| formula | symmetry | system | functional | remark | result | observed |
|---|---|---|---|---|---|---|
| orthorhombic ScHfPd4Si2 | Amm2, no. 38 | As(Si) center (next to 6 Pd and 3 Sc), 1 out of 8 | r²SCAN | - | ΔE_sub 0.2 eV | - |
| tetragonal MgTiPdIn | P4mm, no. 99 | Vac(Mg)^{0} center, cell size N_atoms = 32 | HSE06 | - | density of electronic states g(E) within roughly 0.4 eV on either side of the Fermi level 0.500 states/eV per atom | - |
| orthorhombic Ti2WCuAl8 | Amm2, no. 38 | - | r2SCAN+rVV10 | - | density of electronic states g(E) within roughly 0.4 eV on either side of the Fermi level 0.403 states/eV per atom | - |
| epsilon-indium monoselenide | - | - | PBEsol+SOC | - | calculated largest energy gap near the Fermi level 0.267 eV; calculated ε(lowest unoccupied) − ε(highest occupied) 0.267 eV | band gap = 1.31 eV (4 K, near-band-edge photoluminescence peak) |
| orthorhombic ordered Hf0.5Ti0.5Si2 | Pmma, no. 51 | - | r2SCAN+SOC | doubtful: it includes the strain energy of another functional's geometry | ΔH_f -0.5 eV atom⁻¹ | - |
| tetragonal Zr4NbC5 | I4/mmm, no. 139 | - | SCAN+rVV10 | - | density of electronic states g(E) within roughly 0.4 eV on either side of the Fermi level 0.207 states/eV per atom | - |
| In3GaAl3P7 | Cm | neutral P vacancy (site 3 of 7), 42-atom cell | DD-r2SCANH | doubtful | calculated largest energy gap near the Fermi level 0.331 eV; net spin magnetisation per cell 1 μB | - |
| rhombohedral Hf2V3Fe | R-3m, no. 166 | - | r2SCAN-L | - | density of electronic states g(E) within roughly 0.4 eV on either side of the Fermi level 1.109 states/eV per atom | - |